Mg₃Al (Pm3̄m) by PBEsol => resistivity at 300 K 5 μΩ cm
MoPtAl₂ (P4/mmm) by HSE06 (remark: without LO-TO splitting) => top optical phonon 345 cm⁻¹
NaAl2BiO6 (R3), on the lattice of NaTi2BiO6 by HISS => calculated band gap 2.5 eV
Cs₃Au₂I (Immm), with the lattice vectors of Cs₃Au₂Br by HSE06 (remark: without LO-TO splitting) => top optical phonon 86 cm⁻¹
AgScZr₂ (P4mm) by MACE-MPA-0 (machine-learned potential) => elastic constant C44 47.10 GPa, Poisson's ratio (Hill average) 0.319, longitudinal speed of sound in a polycrystal 4.397 km/s, transverse speed of sound in a polycrystal 2.268 km/s, elastic Debye temperature 270.5 K
RuCuTi₂ (Fm3̄m) by r2SCAN => density of states within about 0.2 eV of the Fermi level 0.735 states/eV per atom, mean Fermi velocity 3.203 10⁵ m/s, shear modulus (Hill average) 48.27 GPa, Young's modulus (Hill average) 133.2 GPa, elastic constant C11 214.4 GPa, elastic constant C12 170.2 GPa
bismuth niobate (Cmc2₁), -1% equibiaxial strain in (001) by r2SCAN => volume 14 Å³ per atom [experimental value: unstrained BiNbO4 (P-1): volume 13.55 Å³/atom (diffraction)]
KMgBiCl₆ (P312) by r2SCAN+D3(BJ)-ATM => calculated band gap 4.4 eV
InGa₂NAs₂ (Imm2), +1.12% [100]/[001] shear strain by r2SCAN => mean distance to the nearest neighbour 2.280 Å, shortest distance from N to its first shell of neighbours 2.110 Å, longest distance from N to its first shell of neighbours 2.241 Å
Zn₂SSe (I4̄2d), +1% equibiaxial strain in (110) by r2SCAN+D4 => energy relative to the unstrained cell 1.792 meV/atom, mean in-plane stress, positive in tension 1.364 GPa
Zr₄Mo (I4/m), with the lattice vectors of Ti₄Mo by PBEsol => resistivity from phonons at 300 K (in the basal plane) 32.05 μΩ cm, resistivity from phonons at 300 K (along c) 23.51 μΩ cm, electron-phonon coupling constant λ 1.014, electrons' mean free path at 300 K 2.668 nm
EuAgSn₃ (I4mm) by HSE06 => net moment 1.4 μB per atom
SnSi₃O₈ (Immm) by PET-OMat-S (machine-learned potential) => bulk modulus 231 GPa
Zr4Fe4AlGa (C2/m) by r2SCAN => density 7.096 g/cm³, mean distance to the nearest neighbour 2.422 Å, lattice constant a 8.673 Å, lattice constant b 5.148 Å, lattice constant c 8.128 Å, β of the conventional cell 117.9 °
La2Ag2ZnHgGa4 (C222) by PBEsol => density of states within about 0.4 eV of the Fermi level 0.410 states/eV per atom, highest zone-centre vibration of the computed cell 239.1 cm⁻¹, energy of mixing from LaAgZnGa2 and LaAgHgGa2 in the I-4m2 structure -2.801 meV/atom
PdCuSc₂ (Fm3̄m), with the lattice vectors of PdCuAl₂ by HSE06 => calculated band gap 0.0 eV
PtAg₂CuAl₄ (P3m1) by LDA => density of states within about 0.2 eV of the Fermi level 0.181 states/eV per atom
MgTaPt2 (P4/mmm) by HSE06 => volume 16 Å³ per atom
Ga₂In₂As₃Sb (Fmm2) by AK13 => mean electron mass 0.04 electron masses
BaAu₂O₂ (I4₁/amd) by HSE06 => mean electron mass 0.34 electron masses
nickel disilicide (Fm3̄m), +1% uniaxial deformation along [110] by optB88-vdW => volume 14 Å³ per atom [experimental value: unstrained NiSi2 (Fm-3m): volume 13.17 Å³/atom (diffraction)]
RbLi₂CuSe₂ (I4mm) by PBEsol+D3 => elastic constant C44 -3.01 GPa
Hg₂Cd₂SeTe₃ (Fmm2) by HISS => calculated smallest direct gap 0.908 eV
Hf₄AuSiC₂ (P6̄m2) by PET-MAD-S 1.6 (machine-learned potential) => energy of formation -0.8 eV per atom